Computed values

formula & space group & system & theory & remark & result & experiment \\
\hline
LaZn3Al & I4mm & +0.8% uniaxial strain along [110] & DFT-PBEsol & - & average volume per atom 19 Å³/atom & - \\
Ca2Au5Al2 & P4/mmm & biaxially strained by +1% in the (100) plane & DFT-PBEsol & - & strain energy E_s 1.211 meV per atom; average of the two in-plane principal stresses (tension taken as positive) 0.794 GPa & - \\
CaBiF6 & C2/m & - & rev-vdW-DF2 & - & DOS near E_F (about ±0.2 eV) 0.582 states/eV per atom & - \\
R-Nb2O5 & C2/m & +2.4% uniaxial strain along [001] & DFT (LDA) & - & strain energy E_s 5.656 meV per atom; longitudinal stress in uniaxial tension (+) or compression (−) 5.263 GPa & - \\
C5H4N2O2 & P2_1/m & - & rVV10 & - & calculated bandgap energy 2.7 eV & - \\
Rb2GeClBr3 & Immm & - & DFT-HSE06 & doubtful & reflectance (589 nm) 19.44 %; optical constant k at λ = 589 nm 0.104 & - \\
hafnium & R-3m & - & r2SCAN-L & - & calculated bandgap energy 0.0 eV & Hf (P63/mmc): band gap 0 eV (a metal, no gap) \\
CV2 & P-3m1 & biaxially strained by +2% in the (11-20) plane & DFT-r2SCAN & - & calculated bandgap energy 0.0 eV & unstrained VC0.5 (alloy, orthorhombic, Pbcn): band gap 0 eV (a metal, no gap) \\
Cu2ZnVS4 & I-4 & - & PBEsol+DMFT & - & largest screened d-shell local moment in the paramagnetic phase 1.273 μB; largest unscreened (instantaneous) d-shell local moment 2.080 μB; m*/m_band 2.397 & - \\
BaCa2GaO4F & I4/mcm & - & SevenNet-l3i5+D3(BJ) (machine-learned potential) & without LO-TO splitting & highest phonon wavenumber at q = 0 (without LO–TO splitting) 644 cm⁻¹ & - \\
anti-CdCl2-type diyttrium carbide & - & - & DFT-PBEsol & - & average volume per atom 22 Å³/atom & volume 22.71 Å³/atom (diffraction) \\
Ti3Cu2AgS8 & R-3m & - & PET-OMat-S (machine-learned potential) & - & ΔE_f -0.9 eV atom⁻¹ & - \\
CdFeIr2 & Fm-3m & - & DFT-HSE06 & - & DOS near E_F (about ±0.2 eV) 0.257 states/eV per atom; spin polarization near the Fermi level 12.19 %; maximum spin magnetic moment on a single atom 3.606 μB & - \\
WIrCoCu & F-43m & at 6 GPa & DFT (LDA) & - & calculated bandgap energy 0.0 eV & - \\
C49 zirconium disilicide & - & - & PET-MAD-S 1.6 (machine-learned potential) & - & K_0 120 GPa & - \\
iron telluride & Fm-3m & - & DFT-PBEsol & not the ground state; doubtful & average volume per atom 19 Å³/atom & FeTe (P63/mmc): volume 17.67 Å³/atom (diffraction) \\
zinc-blende BeSe & F-43m & - & DFT-PBEsol & - & effective mass of electrons 0.34 mₑ & - \\
Y2PdMn3Sn4 & P-4m2 & - & AM05 & doubtful: it includes the strain energy of another functional's geometry & ΔE_f -0.2 eV atom⁻¹ & - \\
Ga2In2B2AsSb5 & Pmm2 & at 3 GPa & MS-PBEl & - & calculated bandgap energy 0.0 eV & - \\
ZrSn2Te6 & P-3m1 & - & rev-vdW-DF2 & - & average volume per atom 31 Å³/atom & - \\
Nb2SeS & Cm & - & GFN1-xTB (tight binding) & - & DOS near E_F (about ±0.4 eV) 1.859 states/eV per atom & - \\
TiAl2 & Pmmn & +1.5% (001) biaxial strain, out-of-plane dimension fixed & rSCAN & - & calculated bandgap energy 0.0 eV & - \\
CsCl-type LuZn & - & - & DFT-PBEsol & - & volumetric mass density 9.850 g/cm³; mean nearest-neighbor separation 2.975 Å; unit-cell parameter a 3.435 Å; average of the 8 shortest interatomic distances from the Lu site 2.975 Å & a = 3.491 Å (diffraction) \\
Fe7Sn7F34 & C2/m & fixed Fe7Pb7F34 cell & DFT-HSE06 & - & mean nearest-neighbor separation 1.996 Å; average distance from the Sn site to its first coordination shell 2.568 Å & - \\
AgGaSe2O8 & C2/m & +2.4% uniaxial strain along [001] & DFT-PBEsol & - & average volume per atom 14 Å³/atom & - \\
MnCo2Tl3 & P4/mmm & - & DFT-PBEsol & - & lowest ω_opt(Γ) (< 0 if imaginary) 51.20 cm⁻¹ & - \\
Nb2MoO8 & Cmm2 & +3% (001) biaxial strain, out-of-plane dimension fixed & DFT-PBEsol & - & effective mass of electrons 0.72 mₑ & - \\
MnVSe3 & P21/m & +1.5% biaxial strain in the (001) plane & DFT (LDA) & - & DOS near E_F (about ±0.2 eV) 0.743 states/eV per atom; maximum spin magnetic moment on a single atom 3.329 μB & - \\
SnGeSi10 & P3m1 & - & MS0 & - & ΔE_f 0.1 eV atom⁻¹ & - \\
B2 MnRh & - & - & WC & - & DOS near E_F (about ±0.2 eV) 0.795 states/eV per atom; mean Fermi speed 3.946 10⁵ m/s; spin polarization near the Fermi level 79.23 %; maximum spin magnetic moment on a single atom 3.459 μB & MnRh (tetragonal CuAu (L1_0) type, P4/mmm): ordered moment 2.3 μB (for Mn, 77 K, neutron diffraction) \\
Sr5Pt2Sn & I4/mcm & - & DFT-r2SCAN & - & unit-cell parameter a 8.251 Å; c 15.36 Å; volumetric mass density 6.014 g/cm³; mean nearest-neighbor separation 3.141 Å & - \\
Sn7C6Si & R3m & - & PET-MAD-S 1.6 (machine-learned potential) & - & ΔE_f 1.0 eV atom⁻¹ & - \\